Computed values

Sn2ZrHfS8 (No. 12), (001) in-plane biaxial strain of -2.4% by r2SCAN => mean atomic volume 22.8 A^3/atom
InAuNi2 (No. 123), (100) in-plane biaxial strain of +0.75% by PBEsol => mean atomic volume 14.2 A^3/atom
CdPd3 (No. 221) by r2SCAN => mean atomic volume 15.9 A^3/atom
SO3 (No. 114) by rev-vdW-DF2 => mean atomic volume 13.4 A^3/atom; vs experiment: SO3 (Pna21): volume 14.34 Å³/atom (diffraction)
CaIrO3-type Al2O3, under an applied pressure of 1.5 GPa by r2SCAN => mean atomic volume 8.1 A^3/atom; vs experiment: Al2O3 (R-3c) at ambient pressure: volume 8.49 Å³/atom (298 K, diffraction)
MnCuO2 (No. 2), uniaxially strained by +2% along [100] by HSE06 => mean atomic volume 11.8 A^3/atom; vs experiment: unstrained MnCuO2 (C2/m): volume 11.38 Å³/atom (diffraction)
PdUSb2 (No. 129) by PET-OMat-S (machine-learned potential) => mean atomic volume 23.0 A^3/atom
Zn3Hg2Se4Te (No. 160), under an applied pressure of 6 GPa by PBEsol => mean atomic volume 23.9 A^3/atom
NbMo3Se7Te (P3m1) by GFN1-xTB (tight binding) => mean atomic volume 19.3 A^3/atom
ZnMn8Nb3 (No. 156) by HISS => mean atomic volume 12.3 A^3/atom
Sr2HfPbO6 (R3) by SevenNet-0 (machine-learned potential) => mean atomic volume 14.7 A^3/atom
V2Sc (No. 191), (0001) in-plane biaxial strain of +1% by CHGNet 0.3.0 (machine-learned potential) => mean atomic volume 17.2 A^3/atom
Cs2UO4 (Cmmm), +3% uniaxial strain along [100] by PBEsol => mean atomic volume 26.5 A^3/atom
SnTaTeS2Se (No. 8) by rVV10 => mean atomic volume 27.4 A^3/atom
ordered Hf0.125Ti0.875O2 (No. 1), uniaxially strained by -1% along [001] by r2SCAN => mean atomic volume 11.0 A^3/atom
SrLi2K2P2 (No. 166), (0001) in-plane biaxial strain of -1% by PBEsol => mean atomic volume 29.3 A^3/atom
BiSb2Te4 (No. 166) by rev-vdW-DF2 => mean atomic volume 33.0 A^3/atom
MgMnRh2 (Fm-3m) by r2SCAN (remark: not the ground state) => mean atomic volume 14.3 A^3/atom
ordered Hf0.25Ti0.75O2 (No. 3) by PET-OMAD-S (machine-learned potential) => mean atomic volume 10.6 A^3/atom
fcc Ar (No. 225), (111) in-plane biaxial strain of +0.8% by PET-OMat-S+D3(BJ) (machine-learned potential) => mean atomic volume 39.4 A^3/atom
ordered Sc2Se1.5Te1.5 (No. 166), (0001) in-plane biaxial strain of -0.75% by HSE06+D3 => mean atomic volume 27.0 A^3/atom
Bi2SrO6 (No. 162), under an applied pressure of 7.5 GPa by r2SCAN => mean atomic volume 14.8 A^3/atom; vs experiment: Bi2SrO6 (P-31m) at ambient pressure: volume 15.77 Å³/atom (diffraction)
CuPt4NiCo4 (No. 8), under an applied pressure of 1.5 GPa by EAM (force field) => mean atomic volume 12.3 A^3/atom
C6Al2Cl10N2Se4 (P-1) by r²SCAN+D3(BJ) => mean atomic volume 23.2 A^3/atom